With LDA, we obtain for Zr2PtS6 in P-31m a volume per atom of 20.5 Å³/atom.

Calculations on CaPS3 in R-3 (+3% [1-100] uniaxial strain) with rev-vdW-DF2 yield a volume per atom of 23.8 Å³/atom.

With r2SCANh, we obtain for CdHg3Zn4S8 in P3m1 a volume per atom of 22.5 Å³/atom.

With PBEsol, we obtain for Hf3Rh2PdAl3 in P-62m a volume per atom of 16.8 Å³/atom.

With PBEsol, we obtain for La2LuNiAl3Ge2 in Amm2 (+2% uniaxial strain along [010]) a volume per atom of 20.4 Å³/atom.

With PBEsol, we obtain for SrPdSb2O6 in R3 (remark: doubtful: two programs disagree under PBEsol) a volume per atom of 14.5 Å³/atom.

Measurements on Co2B (I4/mcm) find a volume of 8.85 Å³/atom (diffraction). With PBEsol, we obtain for dicobalt boride in Fddd (alternating spin-up and spin-down (100) planes) a volume per atom of 8.3 Å³/atom.

Calculations on Pt5Ni4Co in P4/mmm with PBEsol yield a volume per atom of 12.8 Å³/atom.

With PET-MAD-S 1.6 (machine-learned potential), we obtain for Rh4Zn3Sn in I4/mmm a volume per atom of 14.1 Å³/atom.

With MS2, we obtain for InAsO4 in C2221 (remark: doubtful: it relaxed to a cell whose proportions differ from the given one's by over 8%) a volume per atom of 14.4 Å³/atom.

Calculations on AuNiF6 in P3 with PET-OMat-S (machine-learned potential) yield a volume per atom of 13.9 Å³/atom.

In experiments on Cu3SbS4 (I-42m), the volume is 19.49 Å³/atom (diffraction). With SevenNet-l3i5 (machine-learned potential), we obtain for Cu3SbS4 in P-43m a volume per atom of 21.3 Å³/atom.

With PET-MAD-S 1.6 (machine-learned potential), we obtain for Nb2PdS4 in C2/m a volume per atom of 17.7 Å³/atom.

Calculations on BaSrTl2I6 in R3 with mBEEF yield a volume per atom of 51.9 Å³/atom.

Calculations on Co3Ni2 in P4/mmm with MEAM (force field) yield a volume per atom of 11.0 Å³/atom.

With HSE06, we obtain for RbKCu2C4 in P-4m2 (P = 2 GPa) a volume per atom of 22.2 Å³/atom.

With r2SCAN, we obtain for Pb2HgSnS4 in R-3m a volume per atom of 24.6 Å³/atom.

In the lab, C4H2N4S4 (C2/c) at ambient pressure shows a volume of 15.05 Å³/atom (291 K, diffraction). With PET-OMat-S+D3(BJ) (machine-learned potential), we obtain for C4H2N4S4 in C2/c (at 3 GPa) a volume per atom of 12.3 Å³/atom.

With PBEsol, we obtain for CuGeSiP3 in Cc a volume per atom of 18.4 Å³/atom.

Calculations on Zn4SSe2Te in C222 with r2SCAN yield a volume per atom of 23.2 Å³/atom.

With r2SCAN, we obtain for LuAgS2 in I41md a volume per atom of 21.0 Å³/atom.

With PET-OMat-S (machine-learned potential), we obtain for PuRuB4 in Cmmm (+2% uniaxial strain along [010]) (remark: not the ground state) a volume per atom of 10.3 Å³/atom.

Calculations on Cs2TaOBr5 in I4mm with r2SCAN yield a volume per atom of 34.9 Å³/atom.

Calculations on HfPt2Se5Te in P3m1 (+1.5% equibiaxial strain in (0001)) with rVV10 yield a volume per atom of 24.3 Å³/atom.

With PET-MAD-S 1.6 (machine-learned potential), we obtain for Ta2GaC MAX phase (-1% equibiaxial strain in (0001)) a volume per atom of 14.0 Å³/atom.

Calculations on Fe2Pd6Au in Fmmm (alternating spin-up and spin-down (110) planes) with PBEsol yield a volume per atom of 14.3 Å³/atom.

With PET-OMat-S (machine-learned potential), we obtain for Mg4HfAg5 in P4/mmm a volume per atom of 18.7 Å³/atom.

With MACE-MPA-0 (machine-learned potential), we obtain for TiTaCo3Ir in R3m a volume per atom of 13.4 Å³/atom.

Calculations on Ge4SSe2Te in R3m with r2SCAN+rVV10+SOC yield a volume per atom of 23.3 Å³/atom.

Calculations on Hf4GaO8 in F-43m (-0.5% equibiaxial strain in (001)) with r2SCAN+SOC yield a volume per atom of 14.9 Å³/atom.

With r2SCAN+SOC, we obtain for CsLi2Cl3 in P-4m2 a volume per atom of 25.3 Å³/atom.

With AM05, we obtain for MoCr3Al2C2 in P3m1 a volume per atom of 11.4 Å³/atom.